{"compound": "Zn7S6Se", "space_group": "Cm", "system": "V_Zn^{0} (site 3 of 7), 28-atom cell, chemical potentials of the pure elements", "method": "hybrid DFT (HSE06)", "remark": "doubtful: it includes the strain energy of another functional's geometry", "ΔEf [eV]": 5.32}
{"compound": "Ni2Pt2Co", "space_group": "R3m", "method": "DFT-PBEsol", "minimum optical phonon frequency ω_min at the Γ point (imaginary modes negative) [cm^-1]": 50.79}
{"compound": "PdPtZrMg", "space_group": "F-43m", "system": "Cu_Mg, sublattice concentration 1/8", "method": "r²SCAN+SOC", "ΔE_sub [eV]": 1.00}
{"compound": "AlICl6", "space_group": "P21", "system": "Br_Cl (site 6 of 6), sublattice concentration 1/24", "method": "HSE06+D3(BJ)", "calculated max. energy gap near EF [eV]": 3.316, "calculated E_gap (HOMO-LUMO) [eV]": 3.316}
{"compound": "Pt2ZrS2Se4", "space_group": "Cm", "system": "free-standing 2D crystal, 4 monolayers", "method": "sX-LDA", "remark": "doubtful", "electron affinity χ [eV]": 5.21}
{"compound": "1T-ZrS2", "method": "PET-OMat-S+D3(BJ) (machine-learned potential)", "incompressibility [GPa]": 41, "experiment": "bulk modulus = 32.7 GPa (powder, synchrotron XRD without pressure medium)"}
{"compound": "Pt3SnSe8", "space_group": "C2/m", "system": "V_Se^{0} (site 3 of 4), 24-atom cell, chemical potentials of the pure elements", "method": "r²SCAN+SOC", "remark": "doubtful: it includes the strain energy of another functional's geometry", "ΔEf [eV]": 2.08}
{"compound": "ZrCaP(100) slab", "space_group": "P4/nmm", "system": "d_slab = 10.2 Å", "method": "DFT-PBEsol", "calculated band gap Eg [eV]": 0.00}